Calculated properties

Compound & Space group & System & Theory & Remark & Result & expt. \\
\hline
C$_{30}$H$_{36}$Br$_2$N$_2$O$_4$ & P$\bar{1}$ & - & HSE06+D3(BJ) & doubtful & conduction-band effective mass 4.90 mₑ & - \\
Sn$_8$Bi$_2$AsP$_3$ & Pm & - & r2SCAN & - & average volume per atom 26 Å3/atom & - \\
CsMg$_2$Pb$_2$As$_3$ & Pmmm & fixed CsMg$_2$Cd$_2$As$_3$ cell & PBEsol & - & D(E) averaged from about 0.2 eV below to about 0.2 eV above E$_F$ 0.188 states/eV per atom & - \\
VO$_2$ (vanadium(IV) oxide) & Pbcn & - & MACE-MPA-0 (machine-learned potential) & - & average volume per atom 10 Å3/atom & VO2 (P21/c): volume = 9.79 Å³/atom (diffraction) \\
NaCl$_3$ (sodium trichloride) & R$\bar{3}$m & - & HSE06 & doubtful & harmonic mean of the directional hole effective masses 2.283 mₑ & - \\
MnIr2Al4 & R-3m & - & SevenNet-0 (machine-learned potential) & - & compression modulus 168 GPa & - \\
Ga$_7$P$_2$Bi$_2$Sb$_3$ & R3m & P = 8 GPa & PET-MAD-S 1.6 (machine-learned potential) & - & average volume per atom 24 Å3/atom & - \\
C$_{11}$H$_8$BrN$_3$O & P$\bar{1}$ & P = 2 GPa & HSE06+D3 & - & calculated smallest direct gap 3.179 eV & - \\
TiW$_2$CrN$_4$ & P3m1 & (0001) in-plane biaxial strain of -2.4% & PBEsol & - & average volume per atom 9 Å3/atom & - \\
Na$_2$MgCdF$_6$ & R3 & - & SevenNet-0 (machine-learned potential) & - & compression modulus 54 GPa & - \\
K$_2$NiH$_4$ & I4/mmm & +1.5% shear deformation between [001] and [100] & r2SCAN & - & calculated band gap 1.7 eV & - \\
MgNi$_2$Al & P6$_3$/mmc & - & r2SCAN & - & compression modulus 102 GPa & - \\